## half-Heusler ScPtSb
PBEsol results
elastic stiffness c44: 67.28 GPa
Poisson's ratio (Hill): 0.297
polycrystalline longitudinal sound velocity: 4.615 km s⁻¹
transverse sound velocity v_t of the polycrystalline aggregate: 2.481 km s⁻¹
Debye temperature (elastic): 299.1 K

## hexagonal TaNbC2 [#174]
PBE results
mean density of states in a window of roughly ±0.4 eV centred on E_F: 0.533 states/eV per atom

## rhombohedral Ni2SSe [#166]
MACE-MPA-0 (machine-learned potential) results
elastic stiffness c44: 53.36 GPa
Poisson's ratio (Hill): 0.336
polycrystalline longitudinal sound velocity: 5.007 km s⁻¹
transverse sound velocity v_t of the polycrystalline aggregate: 2.490 km s⁻¹
Debye temperature (elastic): 343.1 K

## In6TeS5, sheet, -1.5% uniaxial strain along a shortest lattice vector
PBEsol results
electron band mass: 0.23 m₀

## rhodochrosite (MnCO3), FM
PBEsol+U results
magnetic moment per atom: 1.00 Bohr magnetons per atom

## monoclinic SnSi3O8 [#10]
r2SCAN results
mean atomic volume: 8.8 Å³/atom

## trigonal NiSi2 [#164]
MACE-MPA-0 (machine-learned potential) results
mean atomic volume: 12.8 Å³/atom
experimental value: NiSi2 (Fm-3m): volume 13.17 Å³/atom (diffraction)

## InNaO [P4/mmm]
SevenNet-l3i5 (machine-learned potential) results
Hill-averaged shear modulus G_H: 35.40 GPa
Hill Young's modulus E_H: 80.61 GPa
elastic stiffness c11: 86.62 GPa
elastic stiffness c12: 24.76 GPa
elastic stiffness c13: -10.19 GPa
elastic stiffness c33: 154.9 GPa

## CuNi4FeS8 [F-43m], +1% uniaxial strain along [111]
PET-OMAD-S (machine-learned potential) results
mean atomic volume: 14.5 Å³/atom

## NaLiTi4O8 [F-43m]
PBE results
heat of formation: -2.81 eV per atom

## hexagonal Hf2S [#194], -0.8% isotropic strain within the (0001) plane
PBE results
out-of-plane strain ε_⊥ for the (0001) orientation: 0.568 %

## SiO2 [P6422]
Vashishta (force field) results
mean atomic volume: 13.3 Å³/atom
experimental value: volume 13.23 Å³/atom (diffraction)

## Hf2ZrSiO8 [C222], on the lattice of Hf2ZrTiO8
PBEsol results
theoretical band gap E_g: 3.95 eV

## cubic K2WO4 [#227]
PET-OMat-S (machine-learned potential) results
frequency of the lowest Γ-point optical mode (negative values denote imaginary frequencies): 67.44 cm⁻¹

## rock-salt SiC [Fm-3m]
PBE results
remark: without LO-TO splitting
maximum zone-center phonon frequency (no LO-TO splitting): 388 cm⁻¹
experimental value: SiC (3-layer polytype, F-43m): highest zone-centre phonon 795 cm⁻¹ (Raman)

## monoclinic LuInTa2O8 [#3], +3% isotropic strain within the (001) plane
PBEsol results
remark: doubtful
m_h* (harmonic average over directions): 1.688 m₀

## cubic Zr3N4 [#220]
PBE results
theoretical band gap E_g: 1.54 eV
experimental value: Zr3N4 (phase not stated): band gap 2.2 eV (approximate value)

## trigonal SnZr3Ge4 [#156]
PBE results
crystallographic density D_x: 5.184 g/cm3
mean nearest-neighbor separation: 2.653 Å
a: 4.568 Å
c-axis lattice parameter: 24.20 Å
average distance from the Zr site to its 4 nearest neighbors: 2.694 Å

## As2S3 [C2/m]
PET-OMAD-S+D3(BJ) (machine-learned potential) results
remark: without LO-TO splitting
maximum zone-center phonon frequency (no LO-TO splitting): 330 cm⁻¹

## tetragonal Sr2HfZrO6 [#123]
PBE results
remark: doubtful: it includes the strain energy of another functional's geometry
heat of formation: -3.27 eV per atom

## InGa2As3 [P3m1]
PET-OMAD-S (machine-learned potential) results
remark: without LO-TO splitting
maximum zone-center phonon frequency (no LO-TO splitting): 248 cm⁻¹

## orthorhombic Hf2ZrNbO8 [#25]
PBEsol results
distance from niobium to the furthest atom in its first coordination sphere: 2.039 Å

## trigonal CoZr3Ni2Si3 [#156], -3% isotropic strain within the (0001) plane
optB88-vdW results
mean density of states in a window of roughly ±0.2 eV centred on E_F: 0.499 states/eV per atom

## rhombohedral AlIr [#166]
r2SCAN results
mean atomic volume: 14.1 Å³/atom

## hexagonal La2Si3O9 [#176]
PBE+D3(BJ) results
theoretical minimum direct band gap: 4.603 eV

## triclinic TiGeSi2N4O2 [#1], -2.4% uniaxial deformation along [010]
PBEsol results
mean atomic volume: 13.1 Å³/atom

## face-centered cubic Co, -2.4% isotropic strain within the (001) plane
PW91 results
magnetic moment per atom: 1.65 Bohr magnetons per atom
experimental value: unstrained Co (fcc, Fm-3m): saturation moment per atom 1.739 μB

## monoclinic In3GaN4 [#12], -0.8% isotropic strain within the (001) plane
PBEsol results
distance from gallium to the furthest atom in its first coordination sphere: 2.274 Å
out-of-plane strain ε_⊥ for the (001) orientation: 0.597 %

## hexagonal Sn3Sb4 [#176]
LDA results
heat of formation: 0.24 eV per atom

## Al4AsPSb2 [Pm]
PBE results
remark: doubtful
ε_s: 12.7

## orthorhombic MgAl3 [#65], -3% isotropic strain within the (001) plane
PBE+D4 results
mean density of states in a window of roughly ±0.2 eV centred on E_F: 0.352 states/eV per atom
average in-plane stress (σ_xx + σ_yy)/2 (tensile > 0): -4.773 GPa

## trigonal Ni5CuSn6 [#164]
SevenNet-l3i5 (machine-learned potential) results
Hill-averaged shear modulus G_H: 22.20 GPa
Hill Young's modulus E_H: 62.34 GPa
elastic stiffness c11: 133.4 GPa
elastic stiffness c12: 118.7 GPa
elastic stiffness c13: 82.16 GPa
elastic stiffness c33: 144.1 GPa